First-principles data

Formula, Space group, System, Theory, Result, experiment
TaAu3Ni, C2/c, -, DFT-PBEsol, electronic density of states near the Fermi level (within about 0.2 eV) 0.450 states/eV per atom, -
niobium(IV) fluoride (NbF4), I4/mmm, under biaxial strain of +3% in the (001) plane, HSE06+D3(BJ), electronic density of states near the Fermi level (within about 0.2 eV) 0.293 states/eV per atom; E_strained − E_unstrained 23.16 meV per atom; mean in-plane stress σ_∥ (positive = tensile) 8.476 GPa, -
FeIr2, C2/m, spin-parallel state, DFT (LDA), net spin moment 0.37 μB per atom, -
Tl2AsBi, I-42d, -1.2% biaxial strain in the (110) plane, DFT-PBEsol, V/N 34.5 A^3/atom, -
La4Ti3O12, R-3, at 3 GPa, DFT-HSE06, calculated lowest direct band-gap energy E_dir 4.623 eV, "La4Ti3O12 (R-3) at ambient pressure: band gap = 3.95 eV (powder, diffuse reflectance onset)"
Ba4P2S, Fd-3m, -, DFT-PBEsol, formation energy from the elements -1.27 eV/atom, -
chalcopyrite CuBSe2, I-42d, at 6 GPa, DFT-r2SCAN, V/N 16.0 A^3/atom, -
PbMgLa2O5, Immm, cell parameters taken from BaMgLa2O5, DFT-HSE06, calculated electronic band gap 2.83 eV, -
ZrVW, Imma, -, optB86b-vdW, V/N 17.3 A^3/atom, -
CdCuZn2O4, P2/m, at 8 GPa, SOGGA, electronic density of states near the Fermi level (within about 0.2 eV) 0.455 states/eV per atom, -
magnesium hafnate (MgHfO3), R-3, -, MACE-MPA-0 (machine-learned potential), c44 65.54 GPa; ν_VRH 0.281; polycrystalline longitudinal sound velocity 5.850 km s⁻¹; transverse wave speed c_T in a polycrystalline solid 3.230 km s⁻¹; Debye temperature from elastic wave velocities 470.5 K, -
Pb3ZnS2Se2, R3m, -, DFT-r2SCAN, calculated electronic band gap 0.76 eV, -
Cd2Zn3Se3Te2, R3m, -, PET-OMAD-S (machine-learned potential), formation energy from the elements -0.49 eV/atom, -
Ba2IrO4, I4/mmm, under biaxial strain of +1.6% in the (100) plane, DFT-HSE06, calculated electronic band gap 0.00 eV, "Ba2IrO4 (I4/mmm): band gap = 0.11 eV (film, 295 K, optical absorption edge)"
KRb3Li4Te4, I4mm, "ε_biax = -1.5% in the (001) plane, all other strains zero", GLLB-SC, electron effective mass m* 0.29 mₑ, -
Ti2InN, R3m, -, MACE-MPA-0 (machine-learned potential), V/N 14.6 A^3/atom, -